Simulation summary

With r²SCAN+rVV10, we obtain for Sr3Ag8TiNb3O13 (space group C2) a K0 of 126 GPa.

With r²SCAN+U, we obtain for the indium vanadium oxide InV3O9 (space group C2/c) a K0 of 33 GPa.

With GGA-PBEsol, we obtain for C3Mo2SiZr2 (space group P63/mmc) a K0 of 251 GPa.

Calculations on ZrSn2O6 (space group Cmmm) with GGA-PBEsol yield a K0 of 197 GPa.

Calculations on the Sc-Mg-Cu-Au compound ScMgCuAu (space group F-43m) with GGA-PBEsol yield a K0 of 99 GPa.

With r²SCAN, we obtain for BBe16C7 (space group Fm-3m) a K0 of 198 GPa.

Calculations on β-Ge3N4 with r²SCAN yield a K0 of 199 GPa. Experiment gives it a bulk modulus of 218 GPa (β).

Calculations on Ca6CuSn2N (space group Fm-3m) with r²SCAN yield a K0 of 43 GPa.

Calculations on the barium ytterbium fluoride BaYbF4 (space group I41/amd) with r²SCAN yield a K0 of 74 GPa.

With r²SCAN+rVV10, we obtain for the sodium cadmium phosphide Na4CdP2 (space group R-3m) a K0 of 27 GPa.

With r²SCAN+rVV10, we obtain for KZnAlAs2 (space group P3m1) a K0 of 46 GPa.

With r²SCAN, we obtain for the cesium gallium phosphide Cs2GaP (space group Fmmm) a K0 of 15 GPa.

With r²SCAN, we obtain for SrCa(O2)2 (space group C2) a K0 of 86 GPa.

Calculations on ordered W0.5Mo0.5O3 (space group Fm-3m) with r²SCAN+U yield a K0 of 239 GPa.

Calculations on V2O3(SeO3)2 (space group P21/c) with r²SCAN yield a K0 of 45 GPa.

With r²SCAN+rVV10, we obtain for Ba4Bi2N (space group I4/mmm) a K0 of 35 GPa.

Calculations on N2OSc3 (space group Immm) with r²SCAN yield a K0 of 206 GPa.

With r²SCAN, we obtain for CaO4Sb2 (space group C2/m) a K0 of 25 GPa.

Calculations on Sc2HfSe6 (space group P-31m) with r²SCAN+rVV10 yield a K0 of 36 GPa.

Calculations on the nickel oxide Ni2O3 (space group R-3c) with r²SCAN+U yield a K0 of 205 GPa.

Calculations on LaNiGa2 (space group I41/amd) with r²SCAN yield a K0 of 91 GPa.

Calculations on the magnesium tin fluoride MgSnF6 (space group R-3) with r²SCAN yield a K0 of 22 GPa.

With r²SCAN, we obtain for the calcium copper zinc phosphide Ca3Cu2Zn2P4 (space group P-3m1) a K0 of 78 GPa.

Calculations on the sodium nickel titanium oxide Na2NiTiO4 (space group P2/c) with r²SCAN+U yield a K0 of 126 GPa.

Calculations on the titanium tantalum tungsten carbide Ti2TaWC4 (space group P2/m) with r²SCAN yield a K0 of 310 GPa.

Calculations on the strontium zinc nitride SrZn2N2 (space group P-3m1) with r²SCAN yield a K0 of 122 GPa.

Calculations on the Sr-Mg-Cd compound Sr6Mg23Cd (space group Fm-3m) with r²SCAN yield a K0 of 30 GPa.

Calculations on the neodymium scandium indium oxide Nd2ScInO6 (space group P31m) with r²SCAN+rVV10 yield a K0 of 154 GPa.

With r²SCAN+rVV10, we obtain for wurtzite CdSe a K0 of 54 GPa. Experiment gives it a bulk modulus of 53 GPa (wurtzite).

With r²SCAN, we obtain for Zr2NbBeB5 (space group Amm2) a K0 of 238 GPa.

Calculations on the neodymium antimonide NdSb2 (space group Cmce) with r²SCAN+rVV10 yield a K0 of 63 GPa.

With r²SCAN+rVV10, we obtain for F3N (space group P-1) a K0 of 10 GPa.